| Formula | Space group | Theory | V/N [Å³ per atom] | lab value |
|---|---|---|---|---|
| NiAs-type aluminium arsenide | P63/mmc | MACE-MPA-0 (machine-learned potential) | 18.6 | AlAs (F-43m): volume = 22.67 Å³/atom (diffraction) |
| calcium wolframate | P2/c | r2SCAN | 12.7 | CaWO4 (I41/a): volume = 13.04 Å³/atom (298 K, diffraction) |
| rubidium hexaiodopalladate(IV) | Fm-3m | PBEsol | 37.4 | volume = 38.87 Å³/atom (diffraction) |
| intermetallic Mg2Ga | R32 | MACE-MPA-0 (machine-learned potential) | 20.7 | Mg2Ga (P-62c): volume = 20.15 Å³/atom (diffraction) |
| Ca3Co4Ga2 | C2/m | PET-OMat-S (machine-learned potential) | 18.9 | - |
| La4 S3 Se1 | Pm-3m | r2SCAN | 26.3 | - |
| HgBr2 | P-3m1 | rev-vdW-DF2 | 29.8 | HgBr2 (Cmc21): volume = 32.73 Å³/atom (diffraction) |
| Zr4Ti7MnV4 | I4mm | MACE-MPA-0 (machine-learned potential) | 17.2 | - |
| Ba3 Ge2 O2 Sr3 | R-3m | OFR2 | 27.5 | - |
| Ti2Al | Pnma | r2SCAN | 16.5 | - |
| ScAlAs2S8 | P-4 | r2SCAN | 25.7 | - |
| Ag1 Ca4 Cu3 F4 Te4 | I-42m | PBEsol | 18.8 | - |
| Cd2ZnSe3 (cadmium zinc selenide) | Imm2 | HSE06 | 26.9 | - |
| intermetallic CaPd2Sn | Pmmn | r2SCAN+D3(BJ) | 20.5 | - |
| HfTiO4 | I41md | r2SCAN+D3(BJ) | 11.4 | - |
| intermetallic Pd4Cd4Bi | C2/m | r2SCAN | 18.4 | - |
| Al1 In4 P2 Sb3 | Cm | PBEsol | 29.4 | - |
| intermetallic CoPd4Ni4 | I4/mmm | PET-OMat-S (machine-learned potential) | 13.0 | - |
| Mg5 S3 Se1 Te1 | Cm | PET-OMAD-S (machine-learned potential) | 19.7 | - |
| intermetallic Ru3RhAl8 | C2/m | PBEsol | 13.8 | - |
| GaScO3 | R3c | r2SCAN | 10.7 | - |
| Sc2Ir6B (scandium iridium boride) | Fm-3m | PET-OMat-S (machine-learned potential) | 14.6 | - |
| As4 Mg2 Si1 Sn1 | I-4 | HSE06 | 25.5 | - |
| distrontium silicate | I4/mmm | AM05 | 12.0 | - |
| Na3Li3ZnNi2O6 | P31m | r2SCAN | 10.5 | - |
| MgCdZnTe3 | Imm2 | r2SCAN | 32.5 | - |
| BaSrAg2Au2Sn2Se8 | P2 | PET-OMat-S (machine-learned potential) | 29.3 | - |
| trilithium niobate | Pmn21 | HSE06 | 11.2 | Li3NbO4 (C2/m): volume = 9.39 Å³/atom (20 K, diffraction) |
| Ag1 As2 Au1 O4 | Pm | rev-vdW-DF2 | 15.5 | - |
| Bi1 Na3 Sb2 Sr3 | P-62m | HSE06 | 32.4 | - |
| Hf1 S1 Se1 Te4 Zr2 | Cm | rev-vdW-DF2 | 28.2 | - |
| CuCdHgAlS4 | I-4 | HSE06 | 21.8 | - |